Calculated properties

zinc-blende CdS, +3% (001) biaxial strain by DFT (LDA) → volume 24 Å3/atom; vs lab value: unstrained CdS (F-43m): volume = 24.81 Å³/atom (diffraction)